Calculated properties

Calculations on a Cr dopant on a Mn site (CrMn) in hexagonal MnKCO3F (P-6c2) (1 in 6) with HSE06 (remark: not the ground state) yield a unit-cell edge length a of 5.177 Å, a lattice constant c of 8.406 Å, an avg. dopant–NN distance (5 neighbors) of 2.087 Å and a relative change in volume per atom of -0.267 %.
With r2SCAN+rVV10, we obtain for rhombohedral Li2IrCl6 (lithium hexachloroiridate(IV)) (R-3) a unit-cell edge length a of 6.160 Å, a lattice constant c of 16.81 Å, a density ρ of 3.776 g/cm3, an avg. NN distance rNN of 2.370 Å and a mean spacing of neighbouring layers of 5.603 Å.
With GGA-PBEsol, we obtain for a Sn dopant on a Fe site (SnFe) in cubic Ir3Fe (Pm-3m) (1 in 8) (remark: doubtful: the cells may be in different spin or electronic states, so their differences needn't come from the stated change) a unit-cell edge length a of 3.787 Å, an avg. dopant–NN distance (12 neighbors) of 2.744 Å and a relative change in volume per atom of 3.259 %.
In experiments on KB3H8 (P21/m), a = 5.573, b = 8.128, c = 5.323 Å (221 K, synchrotron powder X-ray diffraction, on the paper's own axes). With HSE06, we obtain for α-potassium octahydridotriborate a unit-cell edge length a of 5.294 Å, a cell parameter along the b axis of 8.152 Å and a lattice constant c of 5.724 Å.
Calculations on V4W (R-3m) with r²SCAN yield a unit-cell edge length a of 4.276 Å, a lattice constant c of 13.05 Å, a density ρ of 9.341 g/cm3, an avg. NN distance rNN of 2.583 Å and a smallest interatomic separation of 2.583 Å.
Calculations on trigonal AlGa7Te2Se6 (P3m1) with r2SCAN+D3(BJ) yield a unit-cell edge length a of 3.836 Å and a lattice constant c of 32.62 Å.
Calculations on triclinic Zr4Sr4O11 (P1) with r²SCAN yield a unit-cell edge length a of 5.813 Å, a cell parameter along the b axis of 5.829 Å and a lattice constant c of 8.219 Å.
Calculations on Fe substituting for Ni in CoPd2Ni (P-6m2) (1 in 9) with r²SCAN yield a unit-cell edge length a of 2.677 Å, a lattice constant c of 8.476 Å, an avg. dopant–NN distance (12 neighbors) of 2.646 Å and a relative change in volume per atom of 0.043 %.
Calculations on rhombohedral Nb2Ta3Hf2C7 (R-3m) with r²SCAN yield a unit-cell edge length a of 3.191 Å and a lattice constant c of 54.79 Å.
With HSE06, we obtain for a N dopant on an O site (NO) (site 3 of 7) in monoclinic Zr2La2GeO9 (C2/m) (1 in 18) a unit-cell edge length a of 17.56 Å, a cell parameter along the b axis of 6.159 Å, a lattice constant c of 7.898 Å, a mean separation between the doped site and its nearest neighbour (NN) of 1.816 Å and a relative change in volume per atom of 0.768 %.
With r²SCAN, we obtain for an I dopant on a Te site (ITe) (next to 1 Ca and 5 La) in tetragonal La4CaTe5 (I4/m) (1 in 15) a unit-cell edge length a of 10.23 Å, a lattice constant c of 6.474 Å, an avg. dopant–NN distance (6 neighbors) of 3.331 Å and a relative change in volume per atom of 0.016 %.
With r²SCAN, we obtain for a Ni dopant on a W site (NiW) in orthorhombic WHfSi (Pnma) (1 in 8) a unit-cell edge length a of 6.873 Å, a cell parameter along the b axis of 3.517 Å, a lattice constant c of 8.080 Å, an avg. dopant–NN distance (6 neighbors) of 2.605 Å and a relative change in volume per atom of -0.997 %.
Calculations on orthorhombic SnHfTe4 (Cmc21) with r2SCAN+D3(BJ) yield a unit-cell edge length a of 4.065 Å, a cell parameter along the b axis of 16.43 Å and a lattice constant c of 11.42 Å.
Calculations on a Bi dopant on a Ti site (BiTi) in ZnTi2N MAX phase (6.25% Bi) with r²SCAN yield a unit-cell edge length a of 3.012 Å, a lattice constant c of 13.72 Å, an avg. dopant–NN distance (3 neighbors) of 2.619 Å and a relative change in volume per atom of 3.596 %.
Calculations on a Te dopant on a S site (TeS) (site 2 of 2) in monoclinic Cu2B2S3Se (C2) (1 in 12) with r²SCAN yield a unit-cell edge length a of 10.52 Å, a cell parameter along the b axis of 5.094 Å, a lattice constant c of 5.140 Å, an avg. dopant–NN distance (2 neighbors) of 2.231 Å and a relative change in volume per atom of 3.022 %.
With r²SCAN, we obtain for cubic Ra2Si (Fm-3m) a unit-cell edge length a of 8.215 Å, a density ρ of 5.753 g/cm3, an avg. NN distance rNN of 3.557 Å and a smallest interatomic separation of 3.557 Å.